formula & space group & theory & cell volume per atom [Å³ per atom] & expt. \\
\hline
KMnBO₃ & P2₁3, No. 198 & r²SCAN+U & 14.4 & - \\
intermetallic Gd₂FeIr₃ & R3̄m, No. 166 & PBE & 17.8 & - \\
intermetallic Ni₂MnAl & Fm3̄m, No. 225 & r2SCAN & 11.9 & - \\
BiTe₂O₅Br & P4/mmm, No. 123 & r²SCAN+rVV10 & 15.1 & - \\
Lu3O4Cl & R-3m & r2SCAN & 15.0 & - \\
lithium lead fluoride (LiPbF₃) & Pm3̄m, No. 221 & r2SCAN & 11.6 & - \\
intermetallic LaPd₂Be₃ & P6/mmm, No. 191 & r2SCAN & 15.3 & - \\
Cu₃BO₃ & R32, No. 155 & r2SCAN & 10.2 & - \\
sodium copper oxide (NaCuO₂) & Cmcm, No. 63 & r²SCAN+rVV10 & 12.6 & NaCuO2 (C2/m): volume 11.44 Å³/atom (diffraction) \\
PtAlSi & F-43m & r2SCAN & 16.2 & - \\
lithium barium cadmium telluride (Li₄BaCdTe₄) & I4̄m2, No. 119 & PBEsol & 27.3 & - \\
BaNiBN & P4/nmm, No. 129 & PBE & 15.2 & - \\